Simulation summary

formula	symmetry	system	experiment	method	remark	result
NbSr6O8	Fm-3m	-	-	DFT-r2SCAN	-	maximum local moment m_max 0.42 μ_B; Js 0.00 T; energetic preference for ferromagnetism over the lowest-lying alternative ordering -10 meV per magnetic atom
CaZn2Si2	I4/mmm	(112) surface	-	r²SCAN+rVV10	-	E_vac − EF 4.27 eV
MnGe2S4	R-3m	-	-	r²SCAN+rVV10	-	mean atomic volume 18.8 Å^3/atom
Ti2ScN2	Immm	(011) surface	-	DFT-r2SCAN	-	E_vac − EF 3.71 eV
Mn3Ta	P3m1	-	-	DFT-r2SCAN	-	density 10.23 g/cm3; signed distance to the hull of all other phases (positive above) 22 meV per atom; E_coh 4.45 eV per atom; DOS at the Fermi level 0.62 per eV per atom
Cu2AgAsS4	Pmn21	-	-	DFT-r2SCAN	-	mean atomic volume 19.5 Å^3/atom
InLa3Te6	Pnnm	-	-	r²SCAN+rVV10	-	total magnetic moment per atom 0.00 μB/atom
SnCa4N4	P-1	(001) surface	-	DFT-r2SCAN	may be polar	surface formation energy 1.14 J m⁻²
Ga2MgAc	Pnma	-	-	DFT-r2SCAN	-	density 6.43 g/cm3; signed distance to the hull of all other phases (positive above) 23 meV per atom; E_coh 3.30 eV per atom; DOS at the Fermi level 0.47 per eV per atom
clinopyroxene MgGeO3	C2/c	-	MgGeO3 (Pbca): static permittivity 6.8 (polycrystal, microwave dielectric measurement)	DFT-r2SCAN	-	static dielectric constant 8.0
MoV7Ti4O28	R3	-	-	DFT-r2SCAN	-	formation energy per atom -2.70 eV per atom
BaPb2S3O12	P1	(011) surface	-	DFT-r2SCAN	-	surface formation energy 0.32 J m⁻²
Zn6Ag6Mg	R-3	(13-41) surface	-	RPBE	on (13−41), next to Zn	RPBE activation energy for O2* dissociation 0.37 eV
Cu4GaAl3S8O32	C2/m	-	-	r²SCANh	-	total magnetic moment per atom 0.00 μB/atom
Cd5Se4S	I-4	-	-	DFT-r2SCAN	-	mean atomic volume 28.1 Å^3/atom
NiMo2P	I-42m	-	-	DFT-r2SCAN	-	bulk modulus 237 GPa
V3HfO9	P21/c	-	-	r²SCAN+U	-	density 4.43 g/cm3; signed distance to the hull of all other phases (positive above) 76 meV per atom
ErK3F6	P21/c	-	-	DD-r²SCANH	4f levels left out	calculated VBM–CBM gap 12.66 eV
TiZnF6	R-3	-	-	r²SCAN0	-	mean atomic volume 13.1 Å^3/atom
CrP4	C2/c	-	-	DFT-r2SCAN	the magnetic order is undecided	total magnetic moment per atom 0.00 μB/atom
AuTc2Hf3	P4/mmm	-	-	DFT-r2SCAN	-	density 14.31 g/cm3; signed distance to the hull of all other phases (positive above) -15 meV per atom; E_coh 6.43 eV per atom; DOS at the Fermi level 0.53 per eV per atom
Cu18ScSr17P18	P-3m1	-	-	DFT-r2SCAN	-	density 4.88 g/cm3; signed distance to the hull of all other phases (positive above) 28 meV per atom; E_coh 4.01 eV per atom; DOS at the Fermi level 0.18 per eV per atom
Cu4KS4	P-3m1	-	-	DFT-r2SCAN	-	formation energy per atom -0.49 eV per atom
In2Se5	C2/m	point defect Cd_In	-	r²SCAN+rVV10, against HSE06's band edges	-	depth ΔE of the deepest defect level from the closer of Ec and Ev 0.28 eV; acceptor ionisation energy (EA − EV) 0.28 eV; classical barrier for nonradiative carrier capture 1.14 eV; photon energy at the acceptor emission maximum 1.02 eV
α-Dy2S3	-	-	-	r²SCAN+rVV10	-	formation energy per atom -2.44 eV per atom
PaAg2	P6/mmm	(11-20) surface	-	r²SCAN+rVV10	-	E_vac − EF 4.08 eV
Sn2Ca3O7	Cmc21	start: r²SCAN	-	GW (G0W0@r²SCAN)	-	calculated VBM–CBM gap 5.07 eV
Mn3Ni5	Cmmm	-	-	DFT-r2SCAN	-	particle elongation (Gibbs–Wulff construction) 1; flatness of the crystal's equilibrium form 1.03; Wulff-averaged surface energy 2.28 J m⁻²; energy of formation for a particle 5 nanometres in size -0.013 eV per atom; equilibrium morphology sphericity 0.95
LiAg7P8O28	C2	-	-	DFT-r2SCAN	-	maximum local moment m_max 0.44 μ_B; Js 0.00 T
GaHg2CuSe4	I-42m	-	-	HSE06+D3	-	formation energy per atom -0.42 eV per atom
GaPd2La	Pnma	(101) surface	-	DFT-r2SCAN	on (101), S next to La, H to La and Pd	H2S dissociation barrier relative to the adsorbed molecule at the r2SCAN level 0.07 eV; ETS for H2S dissociation in r2SCAN -0.66 eV
GeS2	I-42d	interstitial Ne	-	r²SCAN, against HSE06's band edges	-	acceptor ionisation energy (EA − EV) 3.20 eV; depth ΔE of the deepest defect level from the closer of Ec and Ev 0.50 eV